{"compound": "IrLaSr", "space_group": "Cmcm", "method": "HSE06", "average volume per atom [A^3/atom]": 33.2}
{"compound": "L12 Mn3Ge", "space_group": "Pm-3m", "experiment": "a = 3.802 Å (powder, X-ray Rietveld refinement)", "method": "r2SCAN", "a [angstrom]": 3.783, "theoretical density [g/cm^3]": 7.282, "average nearest-neighbor distance [angstrom]": 2.675, "shortest Mn–neighbor distance in the first coordination shell [angstrom]": 2.675, "longest Mn–neighbour distance in the first coordination sphere [angstrom]": 2.675}
{"compound": "MoTiSi2", "space_group": "Immm", "method": "MACE-MPA-0 (machine-learned potential)", "heat of formation [eV atom⁻¹]": -0.39}
{"compound": "InSiTe3", "space_group": "C2/m", "method": "LDA", "frequency of the lowest Γ-point optical mode (negative values denote imaginary frequencies) [cm-1]": 36.07}
{"compound": "TaHfB4", "space_group": "Pmmm", "method": "optB88-vdW", "remark": "doubtful: it includes the strain energy of another functional's geometry", "heat of formation [eV atom⁻¹]": -0.84}
{"compound": "BaTl2Se4", "space_group": "Cccm", "method": "TM", "remark": "doubtful", "conduction-band effective mass [m_0]": 0.35}
{"compound": "KBr2Cl", "space_group": "R-3m", "method": "HSE06", "theoretical density [g/cm^3]": 2.078, "average nearest-neighbor distance [angstrom]": 2.658, "a [angstrom]": 5.369, "c lattice constant [angstrom]": 22.51, "mean nearest-neighbour distance of Br [angstrom]": 2.419, "mean nearest-neighbour distance of Cl [angstrom]": 2.419}
{"compound": "AgIn4LaS8", "space_group": "R3m", "method": "PET-OMAD-S (machine-learned potential)", "heat of formation [eV atom⁻¹]": -0.75}